DFT results

Within PBE0@PBE, cubic SrHfO3 in Pm-3m is found to have a computed minimum direct energy gap of 6.566 eV. Experimentally, SrHfO3 (Pnma) has a band gap of 6.1 eV (film, spectroscopic ellipsometry).
GaBP₂ in #156 (-1% strain applied along the [0001] axis) was studied in HSE06@PBE, where its computed band gap equals 1.12 eV.